compound	space group	case	method	remark	result	experiment
TlIn3N4	P3m1	Hg substituting for In (site 2 of 3), 1 in 12	HSE06	doubtful: the step to a band edge, which was taken from another method's bands, may not hold here	computed energy gap between occupied and unoccupied states 0.000 eV	-
IrO2	-	(100) slab, roughly 11 Å in thickness, outermost O sites occupied by Se	PBEsol	-	E_vac − EF 5.0 eV	-
Al2Cu	P-3m1	-	PBEsol	-	lattice parameter along the a axis 2.848 angstrom; unit cell dimension c 6.167 angstrom; ρ_calc 4.505 g/cm³; mean NN distance 2.549 angstrom; minimum interatomic distance 2.549 angstrom	Al2Cu (C16, I4/mcm): density = 4.357 g/cm³
Al5CoNi2Rh2(100) surface	C2/m	5.9-Å-thick slab	PW91	-	density of electronic states g(E) within roughly 0.2 eV on either side of the Fermi level 0.304 states/eV per atom	-
O4SiSn	C222_1	-	PBE	-	bulk elastic modulus 13 GPa	-
CuMnO2	P-1	Li substituting for Cu, 1 in 8	WC	doubtful: it includes the strain energy of another functional's geometry	energy of substitution -2.1 eV	-
gamma-N5P3	-	-	GLLB-SC	-	computed bandgap energy 4.9 eV	N5P3 (amorphous): optical gap = 5.1 eV (film, approximate value)
Sb4Se3Te3(010) surface	C2/m	4.1-Å-thick slab	PBE	-	computed bandgap energy 1.5 eV	bulk Sb2Se1.5Te1.5 (alloy): optical gap = 0.09 eV (optical properties)
Al4Ba	I4/mmm	Si_Al (5-fold site), (001)-oriented, in-plane biaxial strain of +1.5%, 1 of 20 sites doped	rev-vdW-DF2	doubtful: it includes the strain energy of another functional's geometry	energy of substitution 0.1 eV	-
Sn4S7Se	P1	neutral S vacancy (site 3 of 7), 24-atom cell, from the pure elements	r²SCAN+D3(BJ)	-	E_f 2.1 eV	-
KCl	-	(110) film, about 9 Å thick, with Cs for the outermost K	PBEsol+D3(BJ)	-	electron affinity (EA) 0.9 eV	-
Cl6GaTi	R3	2D form, number of layers: 1	r²SCAN	-	magnetic moment 0.1 μB per atom	-
AlBN2	P-4m2	-	PET-OMAD-S (machine-learned potential)	doubtful: the cell and its end members may not have kept one structure	E_mix (ref. BN and AlN, both F-43m) 336.7 meV atom⁻¹	-
BiFeO6PbZr	Imm2	-	BLYP	-	magnetic moment 0.5 μB per atom	-
Ga5P2As3	R3m	(11-20) surface, 4.0 Å film	r²SCAN	-	computed bandgap energy 2.0 eV	bulk GaAs0.6P0.4 (alloy, F-43m): band gap = 1.91 eV (300 K)
InSbSe2Te	R3m	Se_Sb (q = 0), 35-atom supercell	LDA	doubtful	total magnetic moment per cell 0.434 Bohr magnetons; maximum local spin moment 0.099 Bohr magnetons	-
Cu4Zn	I4/m	(110) surface, 4.1 Å film	rSCAN	doubtful: it includes the strain energy of another functional's geometry	surface formation energy 1.8 J/m2	-
Li3PSSe3	Cm	-	SevenNet-0+D3(BJ) (machine-learned potential)	-	volume per atom 21 A^3/atom	-
ZrS2	P21/c	(010) surface, 12.7 Å film	PBE0@PBE	-	electron affinity (EA) 2.6 eV	-
Cd2Te3Zn(100) surface	I-4m2	6.7-Å-thick slab	PBEsol	-	mean NN distance 2.686 angstrom; separation of the film's two opposite outermost atomic planes 4.956 angstrom; minimum interatomic distance 2.589 angstrom	-
HfSiC2	P3m1	Ga substituting for Si (site 3 of 3), 1 in 9	PBEsol	doubtful	total magnetic moment per cell 0.478 Bohr magnetons; maximum local spin moment 0.036 Bohr magnetons	-
NbMo	Cmmm	(100) surface, 12.8 Å film	PBEsol	-	mean NN distance 2.694 angstrom; separation of the film's two opposite outermost atomic planes 11.11 angstrom; minimum interatomic distance 2.616 angstrom	-
Al3CoRu2	Cmmm	-	SevenNet-0 (machine-learned potential)	without LO-TO splitting	highest phonon wavenumber at q = 0 (without LO–TO splitting) 304 cm⁻¹	-
Cs2O	Pnnm	N_O, 1 out of 8	HSE06@PBE	-	computed largest eigenvalue gap in the neighborhood of the Fermi level 1.710 eV; computed energy gap between occupied and unoccupied states 1.710 eV; total magnetic moment per cell 1 Bohr magnetons; maximum local spin moment 0.304 Bohr magnetons	Cs2O (R-3m): band gap = 2.0 eV (n-type)